According to r²SCAN, silver(I) perrhenate in C2/m has a magnetization M of 0.0 Bohr magnetons per atom.
At the r²SCAN level, gunningite (ZnSO₄·H₂O) shows a volume per atom of 10 Å3/atom. As measured, it has a volume of 9.83 Å³/atom (diffraction).
At the r²SCAN level, chromium ferrite in Imma shows a largest atom-resolved magnetic moment of 3.59 μB, a μ0M of 0.46 T, an absolute value of the spin polarization at EF of 45 % and an energy advantage of parallel spin alignment over the best alternative arrangement of -160 meV per magnetic atom. In the lab, Fe2CrO4 (spinel, Fd-3m) shows a saturation moment per atom of 0.292 μB (10 K).
At the r²SCAN level, GdB₂C in Pmma shows a magnetization M of 0.0 Bohr magnetons per atom.
According to r²SCAN+rVV10, thorium(IV) selenide in Pnma has a volume per atom of 25 Å3/atom. Experimentally, it has a volume of 25.41 Å³/atom (diffraction).
At the r²SCAN level, Y₆Fe₁₆Co₇ in Fm3̄m shows a magnetization M of 1.7 Bohr magnetons per atom.
According to r²SCAN+U, Ag₂VO₄ in P1̄ has a crystal density of 5.70 g/cm3 and a signed distance to the hull of all other phases (positive above) of 19 meV atom⁻¹.
According to r²SCAN, Hf₅TaSn₂B in Amm2 has an enthalpy of formation of -0.4 eV per atom.